Simulation summary

In experiments on LiAlO2 (P41212), the formation enthalpy is -1190 kJ/mol, or -3.08 eV/atom (298 K, Kubaschewski's thermochemical tables).
Q: What does r²SCAN+rVV10 give for alpha-lithium aluminum oxide?
A: The formation energy is -3.01 eV per atom.

Task: estimate the r²SCAN+D4 result for P14Se6 (P1).
Answer: formation energy -0.02 eV per atom

Q: What does r²SCAN+U give for Al2CrMoO6 (R3)?
A: The formation energy is -2.72 eV per atom.

Task: estimate the GGA-PBE result for Dy4Ir7Sb6 (Im-3m, no. 229).
Answer: formation energy -0.66 eV per atom

Experimentally, Co2TiO4 (Fd-3m) has a formation enthalpy of -1447 kJ/mol, or -2.1428 eV/atom (298 K).
Q: What does r²SCAN+U give for spinel cobalt orthotitanate (Fd-3m, no. 227)?
A: The formation energy is -2.13 eV per atom.

In experiments on NaOH (α, Cmcm), the formation enthalpy is -426.6 kJ/mol (298 K).
Task: estimate the r²SCAN result for sodium hydroxide (I4_1md, no. 109).
Answer: formation energy -1.39 eV per atom

As measured, NiFe2O4 (Fd-3m) has a formation enthalpy of -1084 kJ/mol, or -1.6057 eV/atom (298 K).
Task: estimate the r²SCAN+U result for NFO (Cmc2_1, no. 36).
Answer: formation energy -1.53 eV per atom

Task: estimate the r²SCAN result for Li2BeTiO4 (C222_1, no. 20).
Answer: formation energy -2.83 eV per atom

Task: estimate the r²SCAN result for Lu2Os3Zn (P63/mmc).
Answer: formation energy -0.34 eV per atom

Q: What does r²SCAN give for ordered U2Zr0.5Ti0.5 (Pmmm, no. 47)?
A: The formation energy is 0.03 eV per atom.

Q: What does r²SCAN give for Co2TiSb (Fm-3m, no. 225)?
A: The formation energy is -0.27 eV per atom.

Task: estimate the r²SCAN result for KSi2O4Cl (R-3m, no. 166).
Answer: formation energy -2.77 eV per atom

Task: estimate the r²SCAN result for Ta2BeB6 (P6mm, no. 183).
Answer: formation energy -0.45 eV per atom

Task: estimate the r²SCAN result for Mn5Co2Ga (Pmn2_1, no. 31).
Answer: formation energy -0.09 eV per atom

Task: estimate the GGA-PBE result for Ni3CuAl2 (P-3m1, no. 164).
Answer: formation energy -0.47 eV per atom

Q: What does r²SCAN give for KMn2RhO6 (P6_3/mcm, no. 193)?
A: The formation energy is -1.81 eV per atom.

When Sr(OH)2 (Pnma) is measured, the formation enthalpy is -228.7 kcal/mol, or -1.983 eV/atom (298 K).
Task: estimate the r²SCAN+rVV10 result for strontium hydroxide (P6_3mc, no. 186).
Answer: formation energy -1.89 eV per atom

Task: estimate the r²SCAN+U result for MgNiF5 (C2/c, no. 15).
Answer: formation energy -2.66 eV per atom

Measurements on TiO2 (phase not stated) find a formation enthalpy of -944.7 kJ/mol (298 K).
Q: What does r²SCAN give for titania (P2_1/c, no. 14)?
A: The formation energy is -3.31 eV per atom.

Q: What does r²SCAN+rVV10 give for Ti2Ta3C4F (P3m1, no. 156)?
A: The formation energy is -1.23 eV per atom.

Q: What does HSE give for Na2TiS3 (C2/m)?
A: The formation energy is -1.42 eV per atom.

Task: estimate the GGA-PBEsol result for Ti2V (P6_3/mmc, no. 194).
Answer: formation energy 0.10 eV per atom

Q: What does r²SCAN give for NaCdP (P6_3/mmc, no. 194)?
A: The formation energy is -0.40 eV per atom.

Q: What does r²SCAN give for CaBe2Si2 (I4/mmm)?
A: The formation energy is -0.26 eV per atom.